How well do first-principles methods describe BaNdGaO4 (P212121)?

Volume
- calculated, HSE06: 14.79 Å³/atom
- calculated, r²SCAN+rVV10: 14.6 Å³/atom
- calculated, r²SCAN+U: 14.8 Å³/atom
- calculated, r2SCAN: 14.8 Å³/atom
- calculated, HSEsol: 14.33 Å³/atom
- measured: 14.85 Å³/atom (diffraction)